{"formula": "Li5Mn3P4", "sg": "I-42m", "xc": "r2SCAN meta-GGA", "mean atomic volume [Å3/atom]": 16.2}
{"formula": "InScN₂", "sg": "Pna2₁", "xc": "r2SCAN meta-GGA", "magnetic moment [μB/atom]": 0.00}
{"formula": "Nb₃Zr₂N₆", "sg": "Cm", "xc": "r2SCAN meta-GGA", "magnetic moment [μB/atom]": 0.00}
{"formula": "zirconium sulfocarbide MAX phase", "sg": "P6₃/mmc", "xc": "r2SCAN meta-GGA", "ρ [g cm⁻³]": 6.06, "atomisation energy per atom [eV per atom]": 7.04, "Fermi-level density of states [per eV per atom]": 0.176, "measured": "density = 6.2 g/cm³ (theoretical density from lattice parameters)"}
{"formula": "NaCsS", "sg": "P4/nmm", "xc": "r2SCAN+rVV10", "mean atomic volume [Å3/atom]": 29.5, "measured": "volume = 30.43 Å³/atom (diffraction)"}
{"formula": "AcAuAl", "sg": "Imm2", "xc": "r2SCAN meta-GGA", "enthalpy of formation [eV per atom]": -0.75}
{"formula": "strontium fluorotitanate", "sg": "R3", "xc": "PBE0", "calculated energy band gap [eV]": 8.12}
{"formula": "CeRb₂O₃", "sg": "C2/m", "xc": "r2SCAN+rVV10", "magnetic moment [μB/atom]": 0.00}